Simulation summary

Compound & Space group & System & Functional & Theoretical E$_g$ [eV] & experiment \\
\hline
Lu$_2$AlWN$_5$ (lutetium aluminum tungsten nitride) & C2/m, #12 & treated as non-magnetic & r2SCAN meta-GGA & 1.45 & - \\
Y$_2$Pt$_3$Si (yttrium platinum silicide) & Pc, #7 & treated as non-magnetic & r2SCAN meta-GGA & 0.00 & - \\
HfV$_6$Te$_8$ (hafnium vanadium telluride) & P$\bar{3}$m1, #164 & - & HSE06 hybrid DFT & 0.86 & - \\
Zr$_3$O$_5$(O$_2$) & P2$_1$/c, #14 & - & r2SCAN+rVV10 & 3.71 & - \\
CrThS$_3$ (chromium thorium sulfide) & Pnma, #62 & - & HSE06 hybrid DFT & 2.00 & - \\
chalcopyrite CuGaSe$_2$ & - & - & HSE06 hybrid DFT & 1.35 & band gap 1.6 eV \\
Fe$_2$(SeO$_3$)$_3$ & P1, #1 & - & r2SCAN+U+rVV10 & 2.00 & - \\
Li3Y2InF12 & P2/c & - & HSE06 hybrid DFT & 6.94 & - \\
antiperovskite Mn$_3$GaC & - & - & GGA-PBEsol & 0.00 & - \\
Ag$_4$WTe$_4$ (silver tungsten telluride) & P$\bar{4}$3m, #215 & - & r2SCAN+rVV10 & 0.00 & - \\
Th5CdAs4 & I4/m & - & HSE06 hybrid DFT & 0.00 & - \\
Y$_2$Ge$_3$N$_6$ & Fdd2, #43 & - & r2SCAN meta-GGA & 3.11 & - \\
Cd$_2$Ga$_3$P$_3$Se$_2$ & Imm2, #44 & treated as non-magnetic & r2SCAN+rVV10 & 1.19 & - \\
Mg2Sc2O5 & Cmcm & - & r2SCAN meta-GGA & 4.03 & - \\
graphitic ZnO & - & - & HSE06 hybrid DFT & 2.70 & ZnO (wurtzite, P63mc): band gap 3.2 eV \\
CoPtGa2O6 & R-3m & - & r2SCAN+U & 0.00 & - \\
orthorhombic CoMn$_{2}$Y & Cmcm & - & r2SCAN meta-GGA & 0.00 & - \\
CrSn3P4 & R-3m & - & r2SCAN+rVV10 & 0.00 & - \\
intermetallic Hf$_{12}$Re$_3$Ir$_{49}$ & Fm$\bar{3}$m, #225 & - & HSE06 hybrid DFT & 0.00 & - \\
GeSbAsSe$_5$ & P2$_1$2$_1$2$_1$, #19 & - & r2SCAN+rVV10 & 0.64 & - \\
BaPoO$_3$ & R3c, #161 & - & HSE06 hybrid DFT & 2.93 & - \\
Zn$_2$MoO$_5$ (zinc molybdenum oxide) & C2, #5 & - & HSE06 hybrid DFT & 3.09 & - \\
Sc$_3$In$_3$N$_2$O$_2$F$_{20}$ & P$\bar{1}$, #2 & - & DD-RSH-CAM with spin-orbit coupling & 8.77 & - \\
intermetallic ZrTiCu$_2$Al$_2$ & I$\bar{4}$2d, #122 & - & HSE06 hybrid DFT & 0.00 & - \\
KTaS$_4$ (potassium tantalum sulfide) & P1, #1 & - & GW (G0W0 from r2SCAN) & 2.92 & - \\
In$_2$VTe$_4$ (indium vanadium telluride) & P$\bar{3}$m1, #164 & - & HSE06 hybrid DFT & 1.13 & - \\
W$_2$Au$_3$P$_5$ (tungsten gold phosphide) & Pmn2$_1$, #31 & - & r2SCAN+rVV10 & 0.00 & - \\
La2O3 & Pnma & - & HSE06 hybrid DFT & 3.84 & La2O3 (P-3m1): band gap 5.5 eV \\
NaCl-type SrTe & - & - & HSE06 hybrid DFT & 2.49 & smallest direct gap 3.6 eV (optical spectroscopy) \\
NaLiB$_4$O$_7$ & Fdd2, #43 & - & HSE06 hybrid DFT & 7.87 & - \\
GeNb$_2$MoO$_{10}$ & P$\bar{4}$, #81 & - & r2SCAN+rVV10 & 2.18 & - \\
Th$_3$SbAs$_3$ & P2$_1$3, #198 & - & HSEsol & 0.29 & - \\